Computed values

formula  space group  theory  volume per atom [Å^3/atom]  measured
antifluorite potassium monoxide  Fm-3m, No. 225  PET-MAD (a learned potential that was trained on r2SCAN), at its own relaxed structure and not DFT's  21  volume 22.22 Å³/atom (diffraction)
Heusler Co2MnSi  Fm-3m, No. 225  rev-vdW-DF2  11  volume 11.09 Å³/atom (diffraction)
monoclinic NaSb  P2_1/c, No. 14  vdW-DF2  32  volume 29.80 Å³/atom (diffraction)
beta-plumbic oxide  -  optB86b-vdW  15  volume 13.88 Å³/atom (diffraction)
rhombohedral manganese selenophosphate  R-3, No. 148  MS2  25  -
orthorhombic Ga2Sn2S5  Pna2_1, No. 33  r2SCAN  24  volume 23.33 Å³/atom (diffraction)
cubic DyNiSb  F-43m, No. 216  r2SCAN+rVV10  21  volume 20.92 Å³/atom (diffraction)
Zn2In2S5  R3m  HSE06+D3  21  volume 22.00 Å³/atom (diffraction)
tetragonal Cd12Ge17B8O58  P-4, No. 81  r2SCAN+D4  11  volume 11.02 Å³/atom (293 K, diffraction)
L21 Ru2MnGe  -  vdW-DF3-opt2  13  -
B1 praseodymium monoarsenide  -  HSE06+D3  27  volume 26.96 Å³/atom (diffraction)
CsCl-type caesium auride  -  AM05  39  volume 38.60 Å³/atom (293 K, diffraction)